Simulation summary

## wurtzite CdTe, starting from the wurtzite structure
r2SCAN+D3(BJ) results
volume: 34.4 Å³ per atom
measured: CdTe (F-43m): volume 34.01 Å³/atom (diffraction)

## ZnSnO3 (zinc tin oxide) in R32, #155
PBE0@PBE results
theoretical band gap: 3.74 eV
measured: ZnSnO3 (R-3): band gap 3.7 eV (powder, optical absorption)

## ordered W0.25Mo0.75Te2 in Pmm2, #25
LDA results
hole mass (harmonic mean over directions): 1.408 m_e

## Pt3Hg3Ga2 in Pm
PET-OMat-S (machine-learned potential) results
remark: without LO-TO splitting
top optical phonon: 229 cm⁻¹

## GeZr2O6 in C2, #5
PBE results
mean electron mass: 0.70 electron masses

## akimotoite (MgSiO3) in R-3
PBEsol results
elastic constant C33: 348.0 GPa
elastic constant C44: 100.7 GPa
Poisson's ratio (Hill average): 0.242
longitudinal speed of sound in a polycrystal: 9.833 km/s
transverse speed of sound in a polycrystal: 5.735 km/s
elastic Debye temperature: 916.0 K
measured: C33 382 GPa (ilmenite structure, 298 K), C44 106 GPa (ilmenite structure, 298 K), Poisson's ratio 0.24 (akimotoite), longitudinal speed of sound 10.11 km/s (ilmenite, 298 K, VRH aggregate from single-crystal moduli), transverse speed of sound 5.84 km/s (Brillouin scattering), Debye temperature 943 K (ilmenite, from elastic constants, from room-temperature mean sound velocity)

## KTlAl2Cl8 (potassium thallium aluminum chloride) in Cmmm, #65
PBEsol results
mean electron mass: 0.61 electron masses

## MgY2Te4 in P-6m2, +2% biaxial strain in the (0001) plane, other dimensions held
PBE results
theoretical smallest direct gap: 1.192 eV

## intermetallic Mn2PtNi in Cmmm, #65
PBEsol results
density of states within about 0.2 eV of the Fermi level: 0.646 states/eV per atom
mean Fermi velocity: 3.870 10⁵ m/s
spin polarisation near the Fermi level: -26.92 %
largest spin moment on one atom: 3.478 μB

## TaSi7C8 in R3m, +2.4% uniaxial strain along [0001]
PBE results
remark: doubtful: the average over energy may be far from the value at the Fermi level itself, and can even change the other way
density of states within about 0.4 eV of the Fermi level: 0.152 states/eV per atom

## Co9Al2Ge (cobalt aluminum germanide) in P-3m1, #164
vdW-DF2 results
density of states within about 0.4 eV of the Fermi level: 1.422 states/eV per atom
spin polarisation near the Fermi level: -67.13 %
largest spin moment on one atom: 1.211 μB

## VO2(R)
r2SCAN results
density of states within about 0.2 eV of the Fermi level: 0.432 states/eV per atom
spin polarisation near the Fermi level: 100 %
largest spin moment on one atom: 1.107 μB

## ScTiC2 (scandium titanium carbide) in R-3m, #166, uniaxial [0001] strain of -2%
PBEsol results
theoretical band gap: 0.00 eV

## ordered Hf0.25Ti0.75O2 in P2, #3, +2% (001) biaxial strain
GFN1-xTB (tight binding) results
volume: 9.9 Å³ per atom

## β-PbF2, -3% (111) biaxial strain
HSE06@PBE results
theoretical smallest direct gap: 5.786 eV
measured: unstrained PbF2 (CaF2 type, Fm-3m): band gap 5.0 eV (approximate)

## Li2PbTa2O7 (lithium lead tantalum oxide) in I4/mmm, #139
PBE results
density: 7.837 g/cm³
mean distance to the nearest neighbour: 2.055 Å
lattice constant a: 3.986 Å
lattice constant c: 18.53 Å
mean distance from the Ta site to its 6 nearest neighbours: 2.005 Å